Computed values

crystal; symmetry; system; functional; calculated energy band gap [eV]; experiment
ordered In₀.₆Al₀.₄P; R3m; -; AM05; 1.28; In0.6Al0.4P (alloy, P63mc): band gap 2.23 eV (nanostructure, 300 K, photoluminescence)
ordered Mg₀.₅Zn₀.₅O; P4/mmm; -; HSE06; 3.43; Mg0.5Zn0.5O (alloy, P63mc): band gap 4.5 eV (film)
VTaSnS₆; P312; two-dimensional (2D) nanosheet, 2L; LDA; 0.00; -
TaBaSbO₆; P312; (112̄0) face, 5.4 Å slab; HSE06@PBE; 4.41; -